First-principles data

DFT (PBEsol) gives AlNbO<sub>6</sub>Pb<sub>2</sub> in No. 25 a heat of formation of -2.25 eV/atom.
r2SCAN meta-GGA predicts that BLiO<sub>4</sub>Pb in No. 82 has an atomic volume of 11.6 Å³ per atom.
rSCAN predicts that FeTeSe in Pmn21 (remark: doubtful) has a m<sub>e</sub>* of 1.39 m0.
vdW-DF-cx gives Hf<sub>3</sub>S<sub>4</sub>Se<sub>2</sub> in No. 164 (P-3m1-type order, 33% pairs of dissimilar atoms) (remark: doubtful: it includes the strain energy of another functional's geometry) a heat of formation of -1.61 eV/atom.
MACE-MPA-0 (machine-learned potential) gives AlInPSb in No. 156 (remark: without LO-TO splitting) a top zone-centre optical mode of 332 cm^-1.
HSE06 hybrid DFT gives AlBiO<sub>3</sub> in No. 161 (lattice fixed to that of BiRuO<sub>3</sub>) a calculated E<sub>g</sub>^dir of 3.863 eV.
r2SCAN meta-GGA gives GaAl2PAs2 in P3m1 (at 2 GPa) a calculated E<sub>g</sub>^dir of 2.038 eV.
PBE+D3(BJ) gives ZrReS$_3$Te in P3m1 (ε$_{biax}$ = +2.4% in the (0001) plane) a density of states within about 0.2 eV of the Fermi energy of 0.718 states/eV per atom, a ΔE vs. the undeformed cell of 9.049 meV/atom and a mean in-plane normal stress in the tension-positive convention of 3.402 GPa.
DFT (PBE) predicts that C<sub>2</sub>SiTi<sub>3</sub> in No. 194 ((0001) in-plane biaxial strain of +1.6%) has a density of states within about 0.4 eV of the Fermi energy of 0.307 states/eV per atom.
DFT-LDA gives PbSnSSe in Pm (remark: doubtful: it includes the strain energy of another functional's geometry) a heat of formation of -0.49 eV/atom.
PET-OMat-S (machine-learned potential) gives Ba<sub>2</sub>S<sub>6</sub>TiV in No. 164 a heat of formation of -1.51 eV/atom.
PET-MAD-S 1.6 (machine-learned potential) gives C<sub>2</sub>N<sub>3</sub>Nb<sub>4</sub>Zr in No. 160 ((0001) plane strained biaxially by +1.6%, remaining dimensions unchanged) a ΔE vs. the undeformed cell of 10.26 meV/atom and a mean in-plane normal stress in the tension-positive convention of 9.044 GPa.
DFT-LDA predicts that GeMnRh in No. 189 has a calculated band-gap energy of 0.00 eV.
DFT (PBEsol) gives In<sub>2</sub>N<sub>5</sub>Sc<sub>2</sub>Y in No. 166 (uniaxial ε_[1-100] = +2%, ε<sub>⊥</sub> = 0) a reciprocal of the direction-averaged inverse hole effective mass of 0.418 m0, a ΔE vs. the undeformed cell of 5.258 meV/atom and a uniaxial stress (tension positive) of 6.913 GPa.
DFT (PBE) predicts that Al<sub>3</sub>InO<sub>8</sub>Zn<sub>2</sub> in No. 8 ((010) in-plane biaxial strain of -4.5%) has an atomic volume of 10.3 Å³ per atom.
RPBE predicts that wurtzite ClCu (uniaxially strained by -0.8% along [1-100]) has an atomic volume of 21.4 Å³ per atom. Experimentally, unstrained ClCu (P63mc) has a volume of 21.25 Å³/atom (diffraction).